First-principles data

We ran r²SCAN on Mg4Ag3Al (space group P4/mmm) and found that its ħω_p is 7.13 eV, its root-mean-square Fermi velocity is 11.1 ×10⁵ m/s, its ρ0 × λ is 11.3 ×10⁻¹⁶ Ω m², its lowest plasma frequency ωp is 7.00 eV, its maximum Drude plasma frequency is 7.20 eV and its resistivity–mean free path product along the best axis is 11.1 ×10⁻¹⁶ Ω m². We ran r²SCAN on SnPdNi2 (space group Fm-3m) and found that its ħω_p is 6.42 eV, its root-mean-square Fermi velocity is 6.26 ×10⁵ m/s and its ρ0 × λ is 7.49 ×10⁻¹⁶ Ω m². When RuV8 (space group I4/mmm) is calculated with r²SCAN, the ħω_p is 5.77 eV, the root-mean-square Fermi velocity is 3.60 ×10⁵ m/s, the ρ0 × λ is 5.98 ×10⁻¹⁶ Ω m², the lowest plasma frequency ωp is 5.06 eV, the maximum Drude plasma frequency is 6.97 eV and the resistivity–mean free path product along the best axis is 3.89 ×10⁻¹⁶ Ω m². When Au2CuPd9 (space group P4/mmm) is calculated with r²SCAN, the ħω_p is 5.66 eV, the root-mean-square Fermi velocity is 4.09 ×10⁵ m/s, the ρ0 × λ is 8.17 ×10⁻¹⁶ Ω m², the lowest plasma frequency ωp is 5.45 eV, the maximum Drude plasma frequency is 5.77 eV and the resistivity–mean free path product along the best axis is 7.81 ×10⁻¹⁶ Ω m². When AgPt5Ni4 (space group P4/mmm) is calculated with r²SCAN, the ħω_p is 5.98 eV, the root-mean-square Fermi velocity is 4.73 ×10⁵ m/s, the ρ0 × λ is 8.34 ×10⁻¹⁶ Ω m², the lowest plasma frequency ωp is 4.48 eV, the maximum Drude plasma frequency is 6.60 eV and the resistivity–mean free path product along the best axis is 6.65 ×10⁻¹⁶ Ω m². We ran r²SCAN on HfSi2 (space group Fddd) and found that its ħω_p is 5.90 eV, its root-mean-square Fermi velocity is 8.57 ×10⁵ m/s, its ρ0 × λ is 12.6 ×10⁻¹⁶ Ω m², its lowest plasma frequency ωp is 5.56 eV, its maximum Drude plasma frequency is 6.19 eV and its resistivity–mean free path product along the best axis is 10.9 ×10⁻¹⁶ Ω m². As measured, HfSi2 (Cmcm) has a plasma energy of 1.5 eV (Drude parameters from optical data collated by Nava et al.). When Fe2TbSi2 (space group I4/mmm) is calculated with r²SCAN, the ħω_p is 3.94 eV, the root-mean-square Fermi velocity is 6.00 ×10⁵ m/s, the ρ0 × λ is 21.9 ×10⁻¹⁶ Ω m², the lowest plasma frequency ωp is 3.43 eV, the maximum Drude plasma frequency is 4.80 eV and the resistivity–mean free path product along the best axis is 16.7 ×10⁻¹⁶ Ω m². We ran r²SCAN on PdRhBaSb2 (space group P4/nmm) and found that its ħω_p is 4.28 eV, its root-mean-square Fermi velocity is 5.69 ×10⁵ m/s, its ρ0 × λ is 16.1 ×10⁻¹⁶ Ω m², its lowest plasma frequency ωp is 2.96 eV, its maximum Drude plasma frequency is 4.81 eV and its resistivity–mean free path product along the best axis is 12.8 ×10⁻¹⁶ Ω m². When MnSr4As4 (space group P42/nmc) is calculated with r²SCAN+rVV10, the ħω_p is 1.25 eV, the root-mean-square Fermi velocity is 2.69 ×10⁵ m/s, the ρ0 × λ is 90.4 ×10⁻¹⁶ Ω m², the lowest plasma frequency ωp is 0.80 eV, the maximum Drude plasma frequency is 1.42 eV and the resistivity–mean free path product along the best axis is 71.5 ×10⁻¹⁶ Ω m². We ran r²SCAN on Zn12Sn (space group I4/mmm) and found that its ħω_p is 6.93 eV, its root-mean-square Fermi velocity is 10.6 ×10⁵ m/s, its ρ0 × λ is 11.4 ×10⁻¹⁶ Ω m², its lowest plasma frequency ωp is 6.73 eV, its maximum Drude plasma frequency is 7.33 eV and its resistivity–mean free path product along the best axis is 10.8 ×10⁻¹⁶ Ω m². We ran r²SCAN on AlGa4Sc5 (space group P4/mmm) and found that its ħω_p is 3.45 eV, its root-mean-square Fermi velocity is 4.62 ×10⁵ m/s, its ρ0 × λ is 21.7 ×10⁻¹⁶ Ω m², its lowest plasma frequency ωp is 2.95 eV, its maximum Drude plasma frequency is 3.67 eV and its resistivity–mean free path product along the best axis is 19.7 ×10⁻¹⁶ Ω m². We ran r²SCAN on Sc5Mg2RhPt2 (space group P4/mbm) and found that its ħω_p is 2.50 eV, its root-mean-square Fermi velocity is 2.78 ×10⁵ m/s, its ρ0 × λ is 24.1 ×10⁻¹⁶ Ω m², its lowest plasma frequency ωp is 2.12 eV, its maximum Drude plasma frequency is 3.12 eV and its resistivity–mean free path product along the best axis is 18.2 ×10⁻¹⁶ Ω m². When CoGa (space group P21) is calculated with r²SCAN, the ħω_p is 1.88 eV, the root-mean-square Fermi velocity is 1.75 ×10⁵ m/s, the ρ0 × λ is 25.7 ×10⁻¹⁶ Ω m², the lowest plasma frequency ωp is 1.20 eV, the maximum Drude plasma frequency is 2.45 eV and the resistivity–mean free path product along the best axis is 15.2 ×10⁻¹⁶ Ω m². We ran r²SCAN on Sn3Pt4PdLa2 (space group P-4m2) and found that its ħω_p is 4.21 eV, its root-mean-square Fermi velocity is 5.00 ×10⁵ m/s, its ρ0 × λ is 14.9 ×10⁻¹⁶ Ω m², its lowest plasma frequency ωp is 2.55 eV, its maximum Drude plasma frequency is 4.83 eV and its resistivity–mean free path product along the best axis is 11.2 ×10⁻¹⁶ Ω m². We ran r²SCAN on Rh2YCa (space group Fm-3m) and found that its ħω_p is 5.84 eV, its root-mean-square Fermi velocity is 8.73 ×10⁵ m/s and its ρ0 × λ is 12.8 ×10⁻¹⁶ Ω m². When Be4MoW (space group P-3m1) is calculated with r²SCAN, the ħω_p is 3.59 eV, the root-mean-square Fermi velocity is 4.01 ×10⁵ m/s, the ρ0 × λ is 16.8 ×10⁻¹⁶ Ω m², the lowest plasma frequency ωp is 3.20 eV, the maximum Drude plasma frequency is 4.27 eV and the resistivity–mean free path product along the best axis is 12.4 ×10⁻¹⁶ Ω m². When Y3Mn2C6 (space group P63/m) is calculated with r²SCAN, the ħω_p is 2.34 eV, the root-mean-square Fermi velocity is 3.73 ×10⁵ m/s, the ρ0 × λ is 35.5 ×10⁻¹⁶ Ω m², the lowest plasma frequency ωp is 2.23 eV, the maximum Drude plasma frequency is 2.39 eV and the resistivity–mean free path product along the best axis is 34.9 ×10⁻¹⁶ Ω m². When Mg5WIr6 (space group Immm) is calculated with r²SCAN, the ħω_p is 4.81 eV, the root-mean-square Fermi velocity is 6.34 ×10⁵ m/s, the ρ0 × λ is 14.4 ×10⁻¹⁶ Ω m², the lowest plasma frequency ωp is 4.33 eV, the maximum Drude plasma frequency is 5.09 eV and the resistivity–mean free path product along the best axis is 12.4 ×10⁻¹⁶ Ω m². We ran r²SCAN on Zn5PtPd6 (space group Immm) and found that its ħω_p is 5.19 eV, its root-mean-square Fermi velocity is 7.14 ×10⁵ m/s, its ρ0 × λ is 13.8 ×10⁻¹⁶ Ω m², its lowest plasma frequency ωp is 4.52 eV, its maximum Drude plasma frequency is 5.85 eV and its resistivity–mean free path product along the best axis is 10.5 ×10⁻¹⁶ Ω m². When CsNiScS3 (space group P21/m) is calculated with r²SCAN+rVV10, the ħω_p is 1.67 eV, the root-mean-square Fermi velocity is 3.27 ×10⁵ m/s, the ρ0 × λ is 60.5 ×10⁻¹⁶ Ω m², the lowest plasma frequency ωp is 0.03 eV, the maximum Drude plasma frequency is 2.72 eV and the resistivity–mean free path product along the best axis is 24.1 ×10⁻¹⁶ Ω m². We ran r²SCAN on MnSbSe (space group P21/c) and found that its ħω_p is 2.08 eV, its root-mean-square Fermi velocity is 3.99 ×10⁵ m/s, its ρ0 × λ is 49.4 ×10⁻¹⁶ Ω m², its lowest plasma frequency ωp is 1.86 eV, its maximum Drude plasma frequency is 2.42 eV and its resistivity–mean free path product along the best axis is 39.3 ×10⁻¹⁶ Ω m². We ran r²SCAN on Ga2Sr8Ge (space group C2/m) and found that its ħω_p is 1.38 eV, its root-mean-square Fermi velocity is 2.60 ×10⁵ m/s, its ρ0 × λ is 73.1 ×10⁻¹⁶ Ω m², its lowest plasma frequency ωp is 1.25 eV, its maximum Drude plasma frequency is 1.56 eV and its resistivity–mean free path product along the best axis is 60.6 ×10⁻¹⁶ Ω m². We ran r²SCAN on MoSc2Ge2 (space group P4/mbm) and found that its ħω_p is 1.57 eV, its root-mean-square Fermi velocity is 2.12 ×10⁵ m/s, its ρ0 × λ is 46.9 ×10⁻¹⁶ Ω m², its lowest plasma frequency ωp is 1.47 eV, its maximum Drude plasma frequency is 1.75 eV and its resistivity–mean free path product along the best axis is 41.9 ×10⁻¹⁶ Ω m². We ran r²SCAN on Al2Mg6Ba (space group P4/mmm) and found that its ħω_p is 4.84 eV, its root-mean-square Fermi velocity is 7.71 ×10⁵ m/s, its ρ0 × λ is 17.0 ×10⁻¹⁶ Ω m², its lowest plasma frequency ωp is 4.72 eV, its maximum Drude plasma frequency is 5.06 eV and its resistivity–mean free path product along the best axis is 15.4 ×10⁻¹⁶ Ω m².